First-principles data

compound  symmetry  system  method  remark  result  experiment
WAl12  Im-3  -  DFT (r2SCAN)  -  calculated band-gap energy 0.00 eV  -
V3As2  No. 83  -  DFT (r2SCAN)  -  volume per atom 15.1 Å³ per atom  volume 14.78 Å³/atom (diffraction)
yttrium diselenide (YSe2)  No. 14  (1 0 0) slab, outermost layer a half-occupied layer of Se, subsurface Y, from the bulk band edges  DFT (r2SCAN)  -  ionization energy 5.79 eV  -
MnBO3  C2/c  neutral Mn vacancy, Mn-rich  r2SCAN+U  -  change in total magnetization -7 Bohr magnetons  -
CaSc2S4  No. 62  Li_{Ca} defect, in the growth environment that most promotes this defect  r2SCAN with HSE06 band edges  further charges may be stable  midgap formation energy 0.37 eV  -
TiV8  No. 12  -  DFT (r2SCAN)  -  heat of formation 0.00 eV per atom  -
InAl3As4  No. 215  C_{As} defect  r2SCAN with HSE06 band edges  -  ε(−/0) − E_v 0.09 eV; E_c − ε(−/0) 2.09 eV  -
FeTi4S8 (2 0 -1)  No. 12  outermost layer a half-occupied layer of Fe, subsurface 4 S  DFT (r2SCAN)  -  sphere-integrated magnetisation of the outermost iron atoms 2.92 Bohr magnetons  -
6-manganese tetraphosphide (0 0 1)  -  outermost layer P, subsurface P and Mn  DFT (r2SCAN)  -  work function 5.35 eV  -
SrCa2Te3  No. 71  V_{Te} defect, on the 4j site with fractional coordinates 0.5, 0, 0.17  r2SCAN+rVV10 with HSE06 band edges  further charges may be stable  number of unpaired electrons (q = +2) 0.00; number of unpaired electrons (q = +1) 1; number of unpaired electrons (q = 0) 0.00  -
yttrium disilicate (Y2Si2O7)  No. 11  (0 1 1) slab, outermost layer O, subsurface O, from the bulk band edges  hybrid DFT (HSE06)  -  E_vac − E_CBM 1.85 eV  -
Te2O5  P21  interstitial H  r2SCAN with HSE06 band edges  -  ε(−/+) − E_v 2.25 eV; E_c − ε(−/+) 0.92 eV  -
zinc metaarsenite (ZnAs2O4)  No. 14  Ge_{As} defect, crystallographic site 4e, x/a = 0.01, y/b = 0.73, z/c = 0.09  hybrid DFT (HSE06)  further charges may be stable  ε(−/+) − E_v 2.19 eV; E_c − ε(−/+) 2.65 eV  -
Mg2HgS3  No. 43  N_{S} defect, crystallographic site 16b, atomic coordinates (0, 0.25, 0.37)  r2SCAN with HSE06 band edges  further charges may be stable  ε(2+/3+) − E_v 0.24 eV; E_c − ε(2+/3+) 2.50 eV; ε(+/2+) − E_v 0.69 eV; E_c − ε(+/2+) 2.06 eV; ε(−/+) − E_v 0.79 eV; E_c − ε(−/+) 1.96 eV  -
AlB2-type vanadium diboride  -  single B ↔ V site swap, charge: 0  DFT (r2SCAN)  -  formation energy of a close antisite pair 7.66 eV  -
Mg3PtO2(BO3)2  C2/m  (111) surface, ending in O over half a plane of Mg2B2, 2 O, O and MgPt, from the bulk band edges  DFT (r2SCAN)  -  E_vac − E_CBM 4.11 eV  -